{"formula": "Cu6 Ga1 Ge1", "sg": "Pmm2", "case": "using the Cu6SnGa cell parameters", "xc": "PBE", "density of states within about 0.2 eV of the Fermi level [states/eV per atom]": 0.293}
{"formula": "tantalum tin sulfide (TaSn4S10)", "sg": "P-3m1", "case": "uniaxial strain ε = +1.6% along [1-100]", "xc": "rVV10", "volume [Å³ per atom]": 23.0}
{"formula": "Y2Ru2O7", "sg": "Fd-3m", "xc": "LDA", "density of states within about 0.4 eV of the Fermi level [states/eV per atom]": 0.653, "spin polarisation near the Fermi level [%]": -9.75, "largest spin moment on one atom [μB]": 0.158, "measured": "ordered moment 1.36 μB (cubic pyrochlore, for Ru, neutron powder diffraction)"}
{"formula": "Ruddlesden-Popper Ba2PbO4", "xc": "PBE", "volume [Å³ per atom]": 18.5, "measured": "volume 17.44 Å³/atom (diffraction)"}
{"formula": "intermetallic FeIrMn2", "sg": "Fm-3m", "case": "uniaxial strain ε = -0.5% along [001]", "xc": "MS2", "computed band gap [eV]": 0.00}
{"formula": "Sn2S3Te", "sg": "C2", "xc": "r2SCAN", "lattice constant a [Å]": 11.60, "lattice constant b [Å]": 6.009, "lattice constant c [Å]": 6.324, "density [g/cm³]": 3.958, "mean distance to the nearest neighbour [Å]": 2.473, "β of the conventional cell [°]": 118.6}
{"formula": "manganese vanadium oxide (MnVO4)", "sg": "P2_1/c", "case": "(010) biaxial strain, ε∥ = +2.4%, ε⊥ = 0", "xc": "PBE", "mean distance to the nearest neighbour [Å]": 1.911, "shortest distance from O to its first shell of neighbours [Å]": 1.884, "longest distance from O to its first shell of neighbours [Å]": 2.030}
{"formula": "LaGe2NbO6", "sg": "Amm2", "xc": "SevenNet-0+D3(BJ) (machine-learned potential)", "volume [Å³ per atom]": 17.1}
{"formula": "intermetallic CuSn4", "sg": "Ccce", "case": "uniaxial strain ε = -3% along [010]", "xc": "SCAN", "computed band gap [eV]": 0.00}
{"formula": "ordered ZnS0.5Te0.5", "sg": "P-4m2", "case": "(110)-plane biaxial strain: -2.25%", "xc": "PBE", "volume [Å³ per atom]": 24.1}
{"formula": "ordered Mg0.5Cd0.25Zn0.25O", "sg": "Cm", "xc": "MACE-MPA-0 (machine-learned potential)", "shear modulus (Hill average) [GPa]": 31.46, "Young's modulus (Hill average) [GPa]": 85.45, "Poisson's ratio (Hill average)": 0.358, "longitudinal speed of sound in a polycrystal [km/s]": 5.608, "transverse speed of sound in a polycrystal [km/s]": 2.637, "elastic Debye temperature [K]": 372.8}
{"formula": "CdB2TiO6", "sg": "R-3", "xc": "MACE-MPA-0 (machine-learned potential)", "formation energy [eV per atom]": -2.51}
{"formula": "hafnium nitride (HfN)", "sg": "P6_3/mmc", "case": "uniaxial strain ε = +1.2% along [0001]", "xc": "PBEsol", "mean transverse strain [%]": -0.227}
{"formula": "gallium scandium aluminum nitride (Ga4ScAlN6)", "sg": "Cm", "xc": "PBEsol", "computed smallest direct gap [eV]": 2.359}
{"formula": "niobium tungsten molybdenum selenide (NbWMo2Se8)", "sg": "P3m1", "case": "under 6 GPa pressure", "xc": "r2SCAN+rVV10", "remark": "doubtful", "density of states within about 0.4 eV of the Fermi level [states/eV per atom]": 0.201}
{"formula": "thortveitite-type In2Ge2O7", "sg": "C2/m", "xc": "PBEsol", "electron effective mass [electron masses]": 0.23}
{"formula": "BaSrTi2O6", "sg": "Fm-3m", "xc": "HSE06", "computed band gap [eV]": 3.18, "measured": "Ba0.5Sr0.5TiO3 (alloy, Pm-3m): optical gap 3.2 eV (film, spin-coated at 8000 rpm on Si(100), annealed 850 C, reflectance Tauc plot)"}
{"formula": "lithium boride (LiB)", "sg": "P6_3/mmc", "case": "under +4.5% shear between [0001] and [1-100]", "xc": "PET-OMat-S (machine-learned potential)", "energy relative to the unstrained cell [meV/atom]": 0.515, "shear stress [GPa]": 0.322}
{"formula": "Pb6S3Se2Te", "sg": "P2/m", "xc": "PBEsol", "volume [Å³ per atom]": 27.9}
{"formula": "WVO4", "sg": "P-6m2", "xc": "PBE+U", "magnetic moment [μB per atom]": 0.18}
{"formula": "TaRuN2", "sg": "P-3m1", "xc": "PET-OMat-S (machine-learned potential)", "formation energy [eV per atom]": -0.31}
{"formula": "Cl1 Fe1 O3 Sr2", "sg": "P4/nmm", "case": "uniaxial strain ε = -3% along [110]", "xc": "PBEsol", "largest spin moment on one atom [μB]": 3.421, "energy relative to the unstrained cell [meV/atom]": 7.334, "uniaxial stress, positive in tension [GPa]": -4.933, "measured": "Cl1 Fe1 O3 Sr2 (P4/nmm): ordered moment 3.93 μB (for Fe, at 4 K, by neutron diffraction, on a powder)"}
{"formula": "Al3 As1 N1 P1", "sg": "P3m1", "case": "uniaxial strain ε = -2.4% along [0001]", "xc": "PBEsol", "volume [Å³ per atom]": 17.3}
{"formula": "rhombohedral LaAlO3", "sg": "R-3c", "case": "+3% uniaxial strain along [0001]", "xc": "vdW-DF", "energy relative to the unstrained cell [meV/atom]": 10.41, "uniaxial stress, positive in tension [GPa]": 9.604}
{"formula": "marcasite-type RuAs2", "sg": "Pnnm", "xc": "r2SCAN", "lattice constant a [Å]": 5.436, "lattice constant b [Å]": 6.202, "lattice constant c [Å]": 3.001, "density [g/cm³]": 8.236, "mean distance to the nearest neighbour [Å]": 2.456, "measured": "a = 5.428, b = 6.183, c = 2.969 Å (diffraction, on the paper's own axes), density 8.25 g/cm³ (anduoite (marcasite type))"}
{"formula": "BiNbO4", "sg": "I-4m2", "case": "at 15 GPa", "xc": "PBE", "lattice constant a [Å]": 3.922, "lattice constant c [Å]": 11.49, "density [g/cm³]": 6.875, "mean distance to the nearest neighbour [Å]": 2.002, "shortest distance from O to its first shell of neighbours [Å]": 1.962, "longest distance from O to its first shell of neighbours [Å]": 2.162, "measured": "BiNbO4 (phase not stated) at ambient pressure: density 7.297 g/cm³ (from XRD lattice parameters)"}
{"formula": "niobium tantalum oxide (NbTa2O6)", "sg": "P-3m1", "case": "(0001)-plane biaxial strain: +2.4%", "xc": "CHGNet 0.3.0 (machine-learned potential)", "volume [Å³ per atom]": 10.7}
{"formula": "scandium aluminum oxide (ScAlO3)", "sg": "R3", "case": "ordered R3 structure with 62% unlike-atom pairs", "xc": "rigid-ion Morse (force field)", "shear modulus (Hill average) [GPa]": 97.58, "Young's modulus (Hill average) [GPa]": 256.8, "highest zone-centre vibration of the computed cell [cm⁻¹]": 862.8, "energy relative to the R32 order with 75% unlike pairs [meV/atom]": -10.18, "Poisson's ratio (Hill average)": 0.316, "longitudinal speed of sound in a polycrystal [km/s]": 9.589, "measured": "ScAlO3 (perovskite, Pnma): shear modulus 140 GPa (isotropic aggregate), longitudinal speed of sound 10.08 km/s (isotropic aggregate value)"}
{"formula": "stannite Cu2CdGeSe4", "sg": "I-42m", "case": "(110)-plane biaxial strain: +1.5%", "xc": "PET-OMAD-S (machine-learned potential)", "volume [Å³ per atom]": 23.0}
{"formula": "W3NbS7Se", "sg": "P3m1", "xc": "optB88-vdW", "density of states within about 0.4 eV of the Fermi level [states/eV per atom]": 0.194}
{"formula": "O5 Sn2 Te1", "sg": "C2/c", "xc": "PBE", "hole mass (harmonic mean over directions) [m_e]": 0.962}
{"formula": "CuGaF4", "sg": "R-3m", "xc": "r2SCAN+rVV10", "largest spin moment on one atom [μB]": 0.100}